Simulation summary

* (112̄0) Ni₃Fe surface (space group R3̄m, no. 166), 4.9 Å film: DFT-r2SCAN calculated band gap E_g 0.00 eV
* (100) TaNb₂C₃ surface (space group P4/nmm, no. 129), 9.4 Å film: DFT-r2SCAN calculated band gap E_g 0.00 eV
* U₂Pd₂In (space group P4/mbm, no. 127): DFT-PBEsol calculated band gap E_g 0.00 eV; vs measured: band gap = 0 eV (a metal, no gap)
* (100) Ge₉C surface (space group Imm2, no. 44), 7.7 Å film: DFT-HSE06 calculated band gap E_g 0.38 eV
* (001) CrAl₂ surface (space group I4₁/amd, no. 141), 5.8 Å film: HISS calculated band gap E_g 0.00 eV
* (100) ScCuOS surface (space group P4/nmm, no. 129), 7.2 Å film: HISS (remark: doubtful: the cells may differ in a second way, such as a distortion that only some of them made, so their differences needn't come from the stated change) calculated band gap E_g 2.95 eV
* BaMg2PtAu (space group I4mm), (100) surface, 6.6 Å film: DFT-PBEsol calculated band gap E_g 0.00 eV
* SrMg₂O₃ (space group Immm, no. 71): DFT-HSE06 calculated band gap E_g 4.99 eV